{"compound": "triclinic MgMoO4·H2O", "space_group": "P-1, no. 2", "method": "r²SCAN", "density ρ [g/cm^3]": 3.17, "formation energy with respect to competing phases [meV/atom]": -11, "cohesive energy (E_coh) [eV atom⁻¹]": 4.93}
{"compound": "KBaIr2Ge6", "space_group": "Amm2", "method": "r²SCAN", "E_form [eV atom⁻¹]": -0.36}
{"compound": "tetragonal NaSi2BO6", "space_group": "I-4, no. 82", "method": "r²SCAN", "density ρ [g/cm^3]": 2.63, "formation energy with respect to competing phases [meV/atom]": 58, "cohesive energy (E_coh) [eV atom⁻¹]": 6.12}
{"compound": "orthorhombic ScNiSn", "space_group": "Pnma, no. 62", "method": "r²SCAN", "density ρ [g/cm^3]": 6.84, "cohesive energy (E_coh) [eV atom⁻¹]": 4.63, "density of states at the Fermi level [per eV per atom]": 0.44}
{"compound": "monoclinic lithium ytterbium oxide (LiYbO2)", "space_group": "C2/m, no. 12", "method": "r²SCAN", "E_form [eV atom⁻¹]": -2.89}
{"compound": "Na2Mn3F8", "space_group": "R-3m", "method": "GGA-PBE", "calculated bandgap [eV]": 2.18}
{"compound": "orthorhombic V7Cr2B2C7", "space_group": "Cmmm, no. 65", "method": "GGA-PBE", "E_form [eV atom⁻¹]": -0.49}
{"compound": "cubic BaP2N4", "space_group": "F-43m, no. 216", "method": "r²SCAN", "E_form [eV atom⁻¹]": -0.87}
{"compound": "hollandite titanium(IV) oxide", "space_group": "I4/m, no. 87", "method": "GGA-PBE", "E_form [eV atom⁻¹]": -2.99, "lab value": "TiO2 (phase not stated): formation enthalpy -944.7 kJ/mol (298 K)"}
{"compound": "BiTh3Se4Cl", "space_group": "Amm2", "method": "HSEsol", "average volume per atom [Å³/atom]": 25.3}
{"compound": "monoclinic NaCaScO3", "space_group": "C2, no. 5", "method": "r²SCAN", "incompressibility [GPa]": 122}
{"compound": "tetragonal CoNi2Pt", "space_group": "P4/mmm, no. 123", "method": "r²SCAN", "maximum local magnetic moment [μB]": 2.11, "J_s [T]": 0.98, "magnitude of the spin polarization at the Fermi level [%]": 65, "energy advantage of parallel spin alignment over the best alternative arrangement [meV per magnetic atom]": 80.3}
{"compound": "NaMoS2", "space_group": "C2/c", "method": "r²SCAN", "density ρ [g/cm^3]": 4.07, "cohesive energy (E_coh) [eV atom⁻¹]": 4.16}
{"compound": "monoclinic K2MnAuF8", "space_group": "C2/m, no. 12", "method": "r²SCAN+U+rVV10", "average volume per atom [Å³/atom]": 16.2}
{"compound": "tetragonal Na2CaSnS4", "space_group": "I-42m, no. 121", "method": "r²SCAN", "density ρ [g/cm^3]": 3.08, "formation energy with respect to competing phases [meV/atom]": 91, "cohesive energy (E_coh) [eV atom⁻¹]": 3.71}
{"compound": "cubic Au3Al", "space_group": "Pm-3m, no. 221", "system": "(100) facet, same facet, different termination", "method": "r²SCAN", "surface energy [J m⁻²]": 1.00}
{"compound": "CsRbCr2Br6", "space_group": "Cc", "method": "r²SCAN+rVV10", "maximum local magnetic moment [μB]": 3.50, "J_s [T]": 0.00, "energy advantage of parallel spin alignment over the best alternative arrangement [meV per magnetic atom]": -37}
{"compound": "hexagonal Pt2TiGa", "space_group": "P63/mmc, no. 194", "method": "a learned potential, on a structure that the potential relaxed and DFT didn't", "MLIP-relaxed volume (no DFT relaxation) [Å³/atom]": 15.78, "MLFF formation energy E_form of the MLFF-optimised structure without DFT re-optimisation [eV atom⁻¹]": -0.849, "machine-learned force field energy above the hull of competing phases (MLFF-optimised geometry, not optimised by DFT) [meV/atom]": 24}
{"compound": "triclinic Sc5Rh3S12", "space_group": "P-1, no. 2", "method": "r²SCAN", "calculated bandgap [eV]": 1.00}
{"compound": "CoFe3O6", "space_group": "R32", "method": "r²SCAN", "average volume per atom [Å³/atom]": 9.6}
{"compound": "pyrite-type zinc diselenide", "method": "r²SCAN", "average volume per atom [Å³/atom]": 20.9}
{"compound": "rhombohedral Mg3Mn4O8", "space_group": "R-3m, no. 166", "method": "r²SCAN+U", "density ρ [g/cm^3]": 4.41, "formation energy with respect to competing phases [meV/atom]": 45}
{"compound": "hexagonal Ti2SiB2", "space_group": "P63/mmc, no. 194", "method": "r²SCAN", "calculated bandgap [eV]": 0.00}
{"compound": "hexagonal NaBeSb", "space_group": "P-6m2, no. 187", "method": "r²SCAN", "average volume per atom [Å³/atom]": 23.8, "lab value": "NaBeSb (P63/mmc): volume 23.10 Å³/atom (diffraction)"}
{"compound": "hexagonal Li2Cu3S3", "space_group": "P-6m2, no. 187", "method": "r²SCAN", "density ρ [g/cm^3]": 3.82, "formation energy with respect to competing phases [meV/atom]": 163, "cohesive energy (E_coh) [eV atom⁻¹]": 3.53, "density of states at the Fermi level [per eV per atom]": 0.39}
{"compound": "tetragonal lithium aluminum iodide (LiAlI4)", "space_group": "P-42c, no. 112", "method": "r²SCAN+rVV10", "average volume per atom [Å³/atom]": 38.5}
{"compound": "trigonal Lu2WO6", "space_group": "P-31c, no. 163", "method": "r²SCAN", "average volume per atom [Å³/atom]": 12.9, "lab value": "Lu2WO6 (P2/c): volume 11.96 Å³/atom (300 K, diffraction)"}
{"compound": "D03 YMg3", "method": "r²SCAN", "incompressibility [GPa]": 43}
{"compound": "orthorhombic Na2Li3AuS3", "space_group": "Aem2, no. 39", "method": "r²SCAN", "average volume per atom [Å³/atom]": 18.2}
{"compound": "rhombohedral NaLaSe2", "space_group": "R-3m, no. 166", "method": "r²SCAN+rVV10", "average volume per atom [Å³/atom]": 28.0}
{"compound": "CaLaH5", "space_group": "P4/mmm", "method": "r²SCANh", "E_form [eV atom⁻¹]": -0.61}
{"compound": "tetragonal Zn4TlP3", "space_group": "P4/mmm, no. 123", "method": "r²SCAN", "calculated smallest direct band-gap energy E_g,dir [eV]": 0.47}